MnFeAs (space group P-62m, hexagonal), under 6 GPa | DFT (PBEsol) | cell parameter a: 6.141 angstrom | unit-cell parameter c: 3.336 angstrom | crystallographic density D_x: 8.491 g/cm3 | mean nearest-neighbour distance: 2.362 angstrom | ⟨d⟩ from the Fe site to its 4 NNs: 2.307 angstrom [measured: MnFeAs (P-62m) at ambient pressure: a = 6.263, c = 3.544 Å (diffraction)]
hexagonal diamond Si, (0001) in-plane biaxial strain of +1.2% | DFT (PBEsol) | cell parameter a: 3.872 angstrom | unit-cell parameter c: 6.300 angstrom | crystallographic density D_x: 2.280 g/cm3 | mean nearest-neighbour distance: 2.368 angstrom | d_min(Si–first shell): 2.368 angstrom | maximum distance from Si to its first-shell neighbors: 2.370 angstrom [measured: unstrained Si (Fd-3m): density = 2.33 g/cm³ (bulk); unstrained Si (Si(IV), hexagonal hP4, P63/mmc): a = 3.8, c = 6.28 Å (293 K, metastable phase)]